First-principles data

Crystal, Space group, Case, Method, Remark, Result, measured
MgAl2O4 spinel, Fd-3m, -, GGA-PBE, -, polycrystalline shear modulus G 97.2 GPa; isotropic modulus of elasticity E 247 GPa; ν_iso 0.272; c11 255 GPa; c12 144 GPa; c13 144 GPa, "shear modulus 108.5 GPa (spinel, 298 K, isotropic average), Young's modulus 238 GPa (ceramic), Poisson's ratio 0.28 (300 K, isotropic, derived from measured elastic moduli), C11 279 GPa (cubic, single crystal), C12 153.7 GPa (spinel, single crystal)"
kesterite Cu2ZnGeS4, I-4, -, BEEF-vdW, -, enthalpy of formation -0.46 eV atom⁻¹, -
tetragonal Cs2Hg6S7 (cesium mercury sulfide), P42nm, geometry optimized at the r²SCAN+rVV10 level, r²SCANh, -, calculated direct gap Eg^dir 1.52 eV, "band gap 1.63 eV (single crystal, direct, undoped)"
Li2ZnGe, F-43m, -, optB88-vdW, -, mean atomic volume 14.6 Å3/atom, volume 14.28 Å³/atom (diffraction)
rock-salt NaCl, Fm-3m, -, GGA-PBE, -, highest vibrational frequency at Γ including longitudinal-transverse optical splitting 246 cm-1; νLO(Γ) 246 cm-1, zone-centre LO phonon 264 cm⁻¹ (cubic)
rock-salt VN, Fm-3m, -, HSEsol, -, calculated band gap 1.04 eV, "band gap 0 eV (NaCl type, a metal, no gap)"
monoclinic Zn2MoO4(TeO3), P21, -, LAK, -, cell parameter a 5.194 Å; lattice parameter b 8.507 Å; unit-cell edge length c 7.342 Å; angle between the a and c axes 99.36 °, -
B2 MgAg, -, -, vdW-DF2, -, polycrystalline shear modulus G 21.5 GPa; isotropic modulus of elasticity E 56.9 GPa; ν_iso 0.323; c11 68.4 GPa; c12 46.0 GPa; c13 46.0 GPa, "C11 84 GPa (B2, single crystal, 298 K), C12 56.4 GPa (at 300 K, by ultrasonic pulse-echo, on a single crystal)"
scheelite-type BaWO4, I41/a, -, vdW-DF2, -, c33 82.8 GPa; c44 27.8 GPa; c66 33.8 GPa, -
CdI2-type GeI2, P-3m1, -, r²SCANh, -, mean atomic volume 37.6 Å3/atom, GeI2 (P-6m2): volume 32.94 Å³/atom (diffraction)
Li2B4O7, I41cd, -, revPBE+D3, -, polycrystalline shear modulus G 43.2 GPa; isotropic modulus of elasticity E 96.3 GPa; ν_iso 0.114; c11 130 GPa; c12 -5.2 GPa; c13 25.3 GPa, "C11 130.9 GPa (tetragonal), C12 1.5 GPa (tetragonal), C13 32 GPa (single crystal, 298 K, plate resonance)"
Ba4Cu3Ge20, Pm-3n, -, GGA-PBEsol, -, mean atomic volume 22.2 Å3/atom, volume 22.53 Å³/atom (diffraction)
cubic Ni-Ti-Sn compound Ni2TiSn, Fm-3m, -, "r²SCAN+rVV10, corrected for spin-orbit coupling", -, enthalpy of formation -0.45 eV atom⁻¹, "formation enthalpy -187 kJ/mol (298 K, direct reaction calorimetry)"
rock-salt AgCl, -, geometry: r2SCAN, HSE, "on the structure from r²SCAN, of the electrons alone, at long wavelengths", refractive index 2.05; optical birefringence 0.000, "refractive index 2.071 (chlorargyrite, at 589 nm)"
rhombohedral V2O3, -, -, optB88-vdW, -, spin moment at the V site 1.14 Bohr magnetons, ordered moment 1.2 μB (for V)
tetragonal La4InSbS9, P41212, -, HSEsol, -, mean atomic volume 24.4 Å3/atom, "volume 24.90 Å³/atom (293 K, diffraction)"
rock-salt BaSe, -, -, vdW-DF-cx, -, mean atomic volume 35.4 Å3/atom, volume 35.94 Å³/atom (diffraction)
pyrochlore Cd2Re2O7, -, -, PBE+D3, -, calculated band gap 0.00 eV, "band gap 0 eV (pyrochlore, a metal, no gap)"
Co2VGa, Fm-3m, -, r²SCAN+D3, -, cell parameter a 5.689 Å, a = 5.786 Å (L2_1)
hexagonal WB4 (tungsten boride), P63/mmc, -, "r²SCAN+rVV10, corrected for spin-orbit coupling", -, enthalpy of formation -0.24 eV atom⁻¹, -
B2 HfCo, Pm-3m, -, revPBE, -, enthalpy of formation -0.38 eV atom⁻¹, "formation enthalpy -85.6 kJ/mol (298 K, direct synthesis calorimetry)"
hexagonal Sc-Sn compound Sc5Sn3, P63/mcm, -, HSE, -, enthalpy of formation -0.75 eV atom⁻¹, -
monoclinic Li2In2GeSe6, Cc, -, r²SCAN0, -, calculated band gap 3.15 eV, band gap 2.3 eV
Cs2W3O9(TeO3), P63, -, "AM05, Reuss's bound, as under hydrostatic pressure", -, bulk modulus K 35 GPa, -